Computed values

| formula | symmetry | system | measured | theory | result |
|---|---|---|---|---|---|
| BaCoN | Cmcm | double counting: fixed, bands: pbesol, kelvin: 600 | - | PBEsol+DMFT at 600 K with a fixed double counting, paramagnetic | paramagnetic DMFT band gap 0.0 eV; effective mass enhancement from dynamical mean-field theory 3.57; Sommerfeld coefficient γ per formula unit from DMFT 37.5 mJ/(mol K²); largest long-lived local moment along one axis in paramagnetic DMFT 1.05 μB; largest equal-time local moment ⟨m_z²⟩^(1/2) from dynamical mean-field theory (DMFT) 1.69 μB |
| Cr4S5 | Cmcm | double counting: fixed, bands: pbesol, kelvin: 600 | - | PBEsol+DMFT at 600 K with a fixed double counting, paramagnetic | paramagnetic DMFT band gap 0.0 eV; largest long-lived local moment along one axis in paramagnetic DMFT 3.99 μB; largest equal-time local moment ⟨m_z²⟩^(1/2) from dynamical mean-field theory (DMFT) 4.10 μB |
| MnP-type nickel monosilicide | - | double counting: fixed, bands: r2scan, kelvin: 600 | NiSi (Pnma): band gap 0 eV (a metal, no gap) | r2SCAN+DMFT at 600 K with a fixed double counting, paramagnetic | paramagnetic DMFT band gap 0.0 eV; effective mass enhancement from dynamical mean-field theory 1.10; largest long-lived local moment along one axis in paramagnetic DMFT 0.00 μB |
| FeB$_{3}$ | P2$_{1}$/m | double counting: fixed, bands: r2scan, kelvin: 600 | - | r2SCAN+DMFT at 600 K with a fixed double counting, paramagnetic | paramagnetic DMFT band gap 0.0 eV |
| VLuGe | I4/mmm | double counting: fixed, bands: r2scan, kelvin: 600 | - | r2SCAN+DMFT at 600 K with a fixed double counting, paramagnetic | paramagnetic DMFT band gap 0.0 eV; effective mass enhancement from dynamical mean-field theory 1.20; Sommerfeld coefficient γ per formula unit from DMFT 9.5 mJ/(mol K²); largest long-lived local moment along one axis in paramagnetic DMFT 0.30 μB; largest equal-time local moment ⟨m_z²⟩^(1/2) from dynamical mean-field theory (DMFT) 1.87 μB |
| Sr2FeGaAsO3 | P4/nmm | double counting: following, bands: r2scan, kelvin: 600 | - | r2SCAN+DMFT at 600 K, paramagnetic | paramagnetic DMFT band gap 0.0 eV; DMFT local moment m$_{loc}$ on long timescales 2.23 μB; instantaneous on-site magnetic moment m$_{inst}$ (DMFT) 2.68 μB |
| Ta$_{2}$MnCoTe$_{4}$ | Pmn2$_{1}$ | double counting: fixed, bands: r2scan, kelvin: 600 | - | r2SCAN+DMFT at 600 K with a fixed double counting, paramagnetic | paramagnetic DMFT band gap 0.0 eV; DMFT local moment m$_{loc}$ on long timescales 2.83 μB; instantaneous on-site magnetic moment m$_{inst}$ (DMFT) 3.17 μB |
| VNbN$_{2}$ | P6$_{3}$/mmc | double counting: fixed, bands: pbesol, kelvin: 600 | - | PBEsol+DMFT at 600 K with a fixed double counting, paramagnetic | paramagnetic DMFT band gap 0.0 eV; effective mass enhancement from dynamical mean-field theory 1.84; Sommerfeld coefficient γ per formula unit from DMFT 8.9 mJ/(mol K²); largest long-lived local moment along one axis in paramagnetic DMFT 0.81 μB; largest equal-time local moment ⟨m_z²⟩^(1/2) from dynamical mean-field theory (DMFT) 1.93 μB |
| PdLi$_{23}$Te$_{12}$ | P$\bar{4}$m2 | double counting: fixed, bands: r2scan, kelvin: 600 | - | r2SCAN+DMFT at 600 K with a fixed double counting, paramagnetic | paramagnetic DMFT band gap 0.0 eV; effective mass enhancement from dynamical mean-field theory 1.20; Sommerfeld coefficient γ per formula unit from DMFT 12.9 mJ/(mol K²); largest long-lived local moment along one axis in paramagnetic DMFT 0.20 μB; largest equal-time local moment ⟨m_z²⟩^(1/2) from dynamical mean-field theory (DMFT) 0.72 μB |
| Hf2Mn4Al3C3 | Cmcm | double counting: fixed, bands: r2scan, kelvin: 600 | - | r2SCAN+DMFT at 600 K with a fixed double counting, paramagnetic | paramagnetic DMFT band gap 0.0 eV; effective mass enhancement from dynamical mean-field theory 1.42; Sommerfeld coefficient γ per formula unit from DMFT 22.0 mJ/(mol K²); largest long-lived local moment along one axis in paramagnetic DMFT 0.39 μB; largest equal-time local moment ⟨m_z²⟩^(1/2) from dynamical mean-field theory (DMFT) 1.97 μB |
| Cu$_{11}$Pd$_{3}$Ni$_{4}$Co$_{6}$ | I4/mmm | u: 6.8, double counting: fixed, bands: pbesol, kelvin: 600 | - | PBEsol+DMFT at 600 K with U = 6.8 eV and a fixed double counting, paramagnetic | paramagnetic DMFT band gap 0.0 eV; effective mass enhancement from dynamical mean-field theory 2.10; Sommerfeld coefficient γ per formula unit from DMFT 149.9 mJ/(mol K²); largest long-lived local moment along one axis in paramagnetic DMFT 0.95 μB; largest equal-time local moment ⟨m_z²⟩^(1/2) from dynamical mean-field theory (DMFT) 1.66 μB |
| trimanganese silicide (Mn$_{3}$Si) | Pm$\bar{3}$n | double counting: fixed, bands: pbesol, kelvin: 600 | Mn3Si (Fm-3m): band gap 0 eV (a metal, no gap) | PBEsol+DMFT at 600 K with a fixed double counting, paramagnetic | paramagnetic DMFT band gap 0.0 eV; DMFT local moment m$_{loc}$ on long timescales 2.01 μB; largest equal-time local moment ⟨m_z²⟩^(1/2) from dynamical mean-field theory (DMFT) 2.73 μB |